First-principles data

Mo2W2Se7Te (space group Pm, no. 6)
functional: PBE+D3(BJ)
unit-cell edge length a: 5.721 Å
cell length b: 3.307 Å
lattice constant c: 12.92 Å

FeRu, (110)-oriented slab, about 8 Å thick, with Rh for the outermost Ru
functional: DFT-PBE
WF: 4.81 eV

GaInTl2Se4 (space group I-42m, no. 121)
functional: MACE-MPA-0 (machine-learned potential)
highest phonon frequency at q = 0 for the cell used in the calculation: 229.3 cm-1
mixing enthalpy with respect to I4/mcm TlInSe2 and I4/mcm TlGaSe2: -0.437 meV atom⁻¹

NiPdSi2 (space group Pmn2_1, no. 31), cobalt on the palladium site, 1 in 8
functional: DFT-r2SCAN
unit-cell edge length a: 3.364 Å
cell length b: 5.354 Å
lattice constant c: 5.856 Å
mean dopant-site bond length (CN = 10): 2.494 Å
volume change per atom: -1.728 %

Pd2SrAs2(100) surface (space group P4/nmm, no. 129), 6.7 Å film
functional: WC
average DOS within approximately ±0.2 eV of the Fermi level: 0.749 states/eV per atom

MoNbN2 (space group P-6m2, no. 187), carbon on the nitrogen site (next to 3 Mo and 3 Nb), 6.25% C
functional: DFT-PBEsol
average DOS within approximately ±0.4 eV of the Fermi level: 0.368 states/eV per atom

Ga3AlN4(010) surface (space group Cm, no. 8), 6.4 Å film
functional: HSE06@PBE
calculated lowest direct bandgap: 3.177 eV
measured: Ga3AlN4 (alloy, P63mc): band gap 3.95 eV (film, 106 nm, 300 K, spectroscopic ellipsometry)

SrHfMoO6 (space group F-43m), neutral Sr vacancy, 36-atom cell, from the pure elements
functional: DFT-PBE
remark: doubtful
formation enthalpy: 7.70 eV

gold sesquioxide(010) surface (space group Fdd2, no. 43), 12.8 Å film
functional: DFT (LDA)
valence band maximum below the vacuum level: 6.89 eV

griceite (lithium fluoride), neutral vacancy on the lithium sublattice, 54-atom cell
functional: DFT-PBEsol
calculated width of the largest electronic gap close to EF: 8.997 eV
calculated occupied-unoccupied gap: 0.000 eV
measured: undoped LiF (Fm-3m): band gap 13.6 eV (direct, at zone centre)

MoNb2TiN4 (space group P-6m2, no. 187)
functional: r2SCAN+rVV10
average DOS within approximately ±0.4 eV of the Fermi level: 0.444 states/eV per atom

Zr4HfN5(010) surface (space group Immm, no. 71), 9.1 Å film
functional: DFT-PBEsol
E_surf: 1.69 J/m2

Nb4CN2 (space group I-4m2, no. 119)
functional: r2SCAN+SOC
remark: doubtful: it includes the strain energy of another functional's geometry
E_f: -0.96 eV per atom

B33 HfNi (space group Cmcm), (001) surface, 4.1 Å film
functional: DFT-PBE
average DOS within approximately ±0.2 eV of the Fermi level: 1.017 states/eV per atom

PbSbAsO6 (space group P-31c, no. 163)
functional: SevenNet-l3i5 (machine-learned potential)
E_f: -1.34 eV per atom

Ga4In2Au3(0001) surface (space group P-3m1, no. 164), 10.8 Å film
functional: PBE+D3(BJ)
calculated band gap Eg: 0.00 eV